First-principles data

* Au1 I1 P1 Te1 (Pmc2<sub>1</sub>): PBEsol average distance between P and its 3 nearest neighbours 2.448 Å
* ZrO2 (Ccce), under +1.5% of biaxial strain in the (110) plane: PBE cell parameter a 5.069 Å, b-axis lattice constant 5.200 Å, c-axis length 5.359 Å
* Ag3 Cs1 S2 (C2/m): MACE-MPA-0 (machine-learned potential) mean atomic volume 25 Å3/atom [expt.: volume 24.09 Å³/atom (diffraction)]
* Au1 In1 Ni1 Sn1 (P3m1), (11-20) facet, 6.2-Å-thick slab: PBE (remark: doubtful: it includes the strain energy of another functional's geometry) surface energy per unit area 0.8 J/m^2
* La2 O6 W1 (R-3), (11-20) facet, 9.6-Å-thick slab: PBE CBM depth below vacuum 2.8 eV
* Pt5 Rh3 (I4/mmm): r2SCAN bulk modulus K 276 GPa
* Cd6 Hg2 S1 Se1 Te6 (R3m): Stillinger-Weber (force field) bulk modulus K 46 GPa
* ZnInAlO4 (R3m), (11-20) surface, 8.2 Å film: PBE IP 6.1 eV